DFT results

Crystal & Space group & Case & measured & Theory & Remark & Result \\
\hline
TaO2 & P-3m1 & - & TaO2 (P42/mnm): band gap = 0.3 eV (film, spectroscopic ellipsometry) & TASK & - & calculated bandgap energy 0.0 eV \\
SnHf$_{2}$GeO$_{8}$ & Cmm2 & - & - & GGA-PBEsol & - & V/N 12 Å^3/atom \\
Al$_{3}$InAs$_{4}$ & P$\bar{4}$3m & - & - & r²SCAN & without LO-TO splitting & highest-frequency Γ mode without LO–TO splitting 369 cm^-1 \\
HgCd$_{3}$Se$_{2}$Te$_{2}$ & P3m1 & - & - & rev-vdW-DF2 & - & V/N 33 Å^3/atom \\
AlGa$_{2}$ScN$_{4}$ & P$\bar{4}$2m & (100) biaxial strain, ε = -1.6% & - & PBE0 & - & calculated bandgap energy 4.6 eV \\
WTe$_{3}$Se$_{8}$ & R$\bar{3}$m & pressurized to 1 GPa & - & r2SCAN+rVV10 & - & lowest zone-centre optic mode frequency (negative when imaginary) 50.13 cm^-1 \\
Lu$_{4}$PbBaO$_{8}$ & Amm2 & (001) biaxial strain, ε = -1.5% & - & GGA-PBEsol & - & calculated E$_{g}$^dir 2.916 eV \\
Al$_{2}$GaInP$_{2}$Sb$_{2}$ & P2 & - & - & r2SCANh & - & V/N 26 Å^3/atom \\
palmierite-type V$_{2}$Sr$_{3}$O$_{8}$ & - & - & - & GGA-PBEsol & without LO-TO splitting & highest-frequency Γ mode without LO–TO splitting 889 cm^-1 \\
KPS2 & P-3m1 & - & - & RPA@r2SCAN & - & formation energy -0.5 eV atom⁻¹ \\
PtTiSi & F$\bar{4}$3m & (001) biaxial strain, ε = +1% & - & DD-RSH-CAM & - & calculated bandgap energy 1.4 eV \\
Cd$_{2}$YAsO$_{6}$ & R3 & - & - & SevenNet-l3i5+D3(BJ) (machine-learned potential) & without LO-TO splitting & highest-frequency Γ mode without LO–TO splitting 689 cm^-1 \\
Zn$_{2}$Ti & P$\bar{3}$m1 & using the ScZn$_{2}$ cell parameters & - & GGA-PBEsol & - & bulk resistivity × MFP, c direction 23.86 10⁻¹⁶ Ω m² \\
AlIn$_{4}$PAs$_{4}$ & Imm2 & - & - & r2SCAN+rVV10 & - & V/N 26 Å^3/atom \\
Nb$_{2}$SrCaBa$_{2}$O$_{9}$ & P$\bar{3}$m1 & - & - & HSE & - & formation energy -2.9 eV atom⁻¹ \\
SnIn$_{2}$MgAs$_{4}$ & I$\bar{4}$2m & (001) biaxial strain, ε = +1.5% & - & GW (G₀W₀@HSE06) & - & calculated bandgap energy 0.9 eV \\